{"formula": "MnFePtNi", "sg": "Imm2", "xc": "GGA-PBEsol", "bulk modulus B_0 [GPa]": 180}
{"formula": "Be3HgS4 (beryllium mercury sulfide)", "sg": "#215", "xc": "GGA-PBEsol", "bulk modulus B_0 [GPa]": 86}
{"formula": "AlTe (aluminum telluride)", "sg": "#225", "xc": "GGA-PBEsol", "bulk modulus B_0 [GPa]": 60}
{"formula": "Fr2NiH4 (francium nickel hydride)", "sg": "#139", "case": "keeping the Fr2PtH4 lattice", "xc": "PET-MAD-S 1.6 (machine-learned potential)", "bulk modulus B_0 [GPa]": 9}
{"formula": "intermetallic Ag7Cu", "sg": "#225", "xc": "SevenNet-0 (machine-learned potential)", "bulk modulus B_0 [GPa]": 93}
{"formula": "Sr2Rh4NiP3 (strontium rhodium nickel phosphide)", "sg": "#115", "xc": "MACE-MPA-0 (machine-learned potential)", "bulk modulus B_0 [GPa]": 130}
{"formula": "CaZn2O3 (calcium zinc oxide)", "sg": "#71", "xc": "optB88-vdW", "bulk modulus B_0 [GPa]": 129}
{"formula": "W2Pd3Pt3", "sg": "C222", "xc": "GGA-PBEsol", "bulk modulus B_0 [GPa]": 291}
{"formula": "Mg2V2O7 (magnesium vanadium oxide)", "sg": "#12", "xc": "r²SCAN", "bulk modulus B_0 [GPa]": 120}
{"formula": "CaSe2 (calcium selenide)", "sg": "#15", "xc": "optB88-vdW", "bulk modulus B_0 [GPa]": 46}
{"formula": "HfTi2Pt4Sb4 (hafnium titanium platinum antimonide)", "sg": "#39", "xc": "PET-OMat-S (machine-learned potential)", "bulk modulus B_0 [GPa]": 114}
{"formula": "LiTiCoSn", "sg": "F-43m", "case": "on the lattice of LiTiRhSn", "xc": "GGA-PBEsol", "bulk modulus B_0 [GPa]": 86}
{"formula": "intermetallic Mo7Pt", "sg": "#123", "xc": "EAM (force field)", "bulk modulus B_0 [GPa]": 252}
{"formula": "C6Si3Ti2W", "sg": "#156", "xc": "PET-OMat-S (machine-learned potential)", "bulk modulus B_0 [GPa]": 187}
{"formula": "PdGaCl6", "sg": "P-1", "xc": "PET-MAD-S 1.6 (machine-learned potential)", "bulk modulus B_0 [GPa]": 36}
{"formula": "BaCaSnAs2", "sg": "Cmc21", "xc": "PET-MAD-S 1.6 (machine-learned potential)", "bulk modulus B_0 [GPa]": 38}
{"formula": "As2CuIn3S2", "sg": "#115", "xc": "GGA-PBEsol", "bulk modulus B_0 [GPa]": 65}
{"formula": "SrCoS2", "sg": "P4/nmm", "xc": "PET-OMat-S (machine-learned potential)", "bulk modulus B_0 [GPa]": 63}
{"formula": "AsITe", "sg": "#156", "xc": "HSE06+D3", "bulk modulus B_0 [GPa]": 21}
{"formula": "Ac2HfN2Te2", "sg": "#139", "xc": "SevenNet-0 (machine-learned potential)", "bulk modulus B_0 [GPa]": 90}
{"formula": "Pd3Ga", "sg": "Pm-3m", "xc": "WC", "bulk modulus B_0 [GPa]": 191}
{"formula": "Fe3CuN", "sg": "Pm-3m", "xc": "GGA-PBEsol", "bulk modulus B_0 [GPa]": 201}
{"formula": "YSc2ZnN (yttrium scandium zinc nitride)", "sg": "#123", "xc": "PBEsol+U+D3(BJ)", "bulk modulus B_0 [GPa]": 110}
{"formula": "AlB2-type B2Cr", "xc": "GGA-PBEsol", "bulk modulus B_0 [GPa]": 271, "measured": "bulk modulus 228 GPa"}
{"formula": "Sb2SeY3", "sg": "#71", "xc": "PET-OMAD-S (machine-learned potential)", "bulk modulus B_0 [GPa]": 69}
{"formula": "chalcopyrite CuGaS2", "xc": "PET-OMat-S (machine-learned potential)", "bulk modulus B_0 [GPa]": 75, "measured": "bulk modulus 97 GPa (chalcopyrite)"}
{"formula": "intermetallic Ta7Co", "sg": "#229", "xc": "HSE06", "bulk modulus B_0 [GPa]": 205}
{"formula": "intermetallic Ru5Ga3", "sg": "#65", "xc": "MACE-MPA-0 (machine-learned potential)", "bulk modulus B_0 [GPa]": 241}
{"formula": "CaSc2SiO6", "sg": "Cc", "xc": "rigid-ion Morse (force field)", "bulk modulus B_0 [GPa]": 103}
{"formula": "BrCoTe", "sg": "#156", "xc": "LDA", "bulk modulus B_0 [GPa]": 36}
{"formula": "RhCu6Pt", "sg": "P-6m2", "xc": "PET-OMat-S (machine-learned potential)", "bulk modulus B_0 [GPa]": 167}
{"formula": "Ta2WAl", "sg": "P4/mmm", "xc": "PET-MAD-S 1.6 (machine-learned potential)", "bulk modulus B_0 [GPa]": 177}